DFT results

Within MACE-MPA-0 (machine-learned potential), tetragonal RuCoVSi6 (space group I4mm) is found to have a lowest optical phonon at the zone centre (negative if imaginary) of 125.8 cm⁻¹.
Within GGA-PBE, tetragonal ScAlN2 (space group P4/mmm) (+1% biaxial strain parallel to (001)) is found to have a strain normal to the (001) plane of -0.692 %.
cubic BaBrI (space group F-43m) was studied in r2SCAN meta-GGA, where its lowest optical phonon at the zone centre (negative if imaginary) equals 78.58 cm⁻¹.
monoclinic Ni2GeSi (space group P21/m) (-0.8% biaxial strain parallel to (100)) was studied in GGA-PBEsol, where its volume equals 12 Å³ per atom.
Within GGA-PBEsol, monoclinic LiBiZrTiO6 (space group Cm) is found to have a computed band gap of 3.0 eV.
Within GGA-PBEsol, trigonal Sn2CGe (space group P3m1) is found to have a volume of 22 Å³ per atom.
Within MACE-MPA-0 (machine-learned potential), ErBi2O4Cl (space group P4/mmm) is found to have a bulk modulus of 69 GPa.
Within PET-OMat-S (machine-learned potential), tetragonal SbBP2 (space group P-4m2) (remark: without LO-TO splitting) is found to have a highest zone-center phonon of 714 cm⁻¹.
orthorhombic WMo3Se8 (space group Imm2) (-0.8% biaxial strain parallel to (010)) was studied in PBE+D3(BJ) (remark: doubtful), where its electron effective mass equals 0.48 electron masses.
NiAs-type BaO (space group P63/mmc) (-0.5% biaxial strain in the (0001) plane) was studied in GGA-PBE (remark: doubtful), where its static dielectric constant equals 30. In the lab, unstrained BaO (Fm-3m) shows a static permittivity of 34 (dielectric measurement up to radio frequencies).
monoclinic SnSi3O8 (space group C2/m) was studied in DFT-LDA, where its mean distance from the Sn site to its 6 nearest neighbours equals 2.005 Å.
Within LAK, rhombohedral WReS4 (space group R3m) (remark: doubtful: it includes the strain energy of another functional's geometry) is found to have a formation energy of -0.6 eV per atom.
cubic AlW3 (space group Fm-3m) was studied in DFT-LDA, where its volume equals 15 Å³ per atom.
hexagonal Li3Sb was studied in PET-MAD-S 1.6 (machine-learned potential), where its volume equals 20 Å³ per atom. Experiment gives it a volume of 19.88 Å³/atom (diffraction).
rhombohedral Zn5Ge (space group R32) (+0.75% biaxial strain parallel to (0001)) was studied in PET-OMat-S (machine-learned potential) (remark: doubtful: it relaxed to a cell whose proportions differ from the given one's by over 8%), where its energy relative to the unstrained cell equals 0.294 meV/atom and its mean in-plane stress, positive in tension equals 0.272 GPa.
Within HSE03, rhombohedral Ag2CdMnCl6 (space group R3) is found to have a magnetic moment of 0.5 μB per atom.
rhombohedral Al2TeSe (space group R3m) was studied in PBE+D3, where its electron effective mass equals 0.38 electron masses.
cubic La2Si2O7 (space group Fd-3m) (uniaxial strain ε = -1.6% along [001]) was studied in MACE-MPA-0+D3(BJ) (machine-learned potential), where its energy relative to the unstrained cell equals 2.291 meV/atom and its uniaxial stress, positive in tension equals -4.067 GPa.
rhombohedral AgTaO3 (space group R-3c) (ε = +4.5% along [1-100], all other strain components zero) was studied in SevenNet-0 (machine-learned potential), where its energy relative to the unstrained cell equals 16.33 meV/atom and its uniaxial stress, positive in tension equals 9.681 GPa.
Within Stillinger-Weber (force field), a 2D form of WMoSe4 (strained +4% along both in-plane axes) (remark: without LO-TO splitting) is found to have a highest zone-center phonon of 392 cm⁻¹.
Within rSCAN, Sn3SO6 (space group Cmcm) (at 2 GPa) (remark: doubtful) is found to have an electron effective mass of 1.26 electron masses.
Within MACE-MPA-0 (machine-learned potential), Ga2Al2SiO8 (space group C2/m) is found to have a bulk modulus of 172 GPa.
hexagonal Lu9W4Mn (space group P63/mmc) was studied in GGA-PBE, where its largest spin moment on one atom equals 2.620 μB.
rhombohedral PtCoNiPdSi8 (space group R3m) was studied in GGA-PBE, where its density equals 6.067 g/cm³, its mean distance to the nearest neighbour equals 2.367 Å, its lattice constant a equals 3.942 Å, its lattice constant c equals 39.29 Å and its mean distance from the Pt site to its 8 nearest neighbours equals 2.490 Å.
rhombohedral HfSiC2 (space group R3m) (+2.25% biaxial strain parallel to (0001)) was studied in GGA-PBE, where its lowest optical phonon at the zone centre (negative if imaginary) equals 141.0 cm⁻¹, its mean electronic relative permittivity equals 11.47 and its long-wavelength refractive index (mean over directions) equals 3.387.
PtNiSi (space group F-43m) was studied in r2SCAN meta-GGA, where its formation energy equals -0.2 eV per atom.
Within rev-vdW-DF2, trigonal AuBNBr (space group P3m1) (in the unit cell of AuBNCl) is found to have a mean Fermi velocity of 2.013 10⁵ m/s.
Al2O3 (space group R-3) (+2% uniaxial strain along [0001]) was studied in GW (G0W0@PBE), where its computed band gap equals 8.5 eV. Experimentally, unstrained Al2O3 (phase not stated) has a band gap of 8.8 eV (direct).
Within DFT-LDA, hexagonal GaBNSb (space group P-6m2) is found to have a volume of 19 Å³ per atom.
Within GGA-PBE, monoclinic Ge3SiO8 (space group C2) (-1.6% biaxial strain parallel to (010)) is found to have a volume of 15 Å³ per atom.
Within AM05, tetragonal BaSrHf2O6 (space group P4/mmm) is found to have an electron effective mass of 0.46 electron masses.
Within DFT-LDA, monoclinic HfTi7N8 (space group P2/m) (-0.5% biaxial strain parallel to (100)) is found to have a computed band gap of 0.0 eV.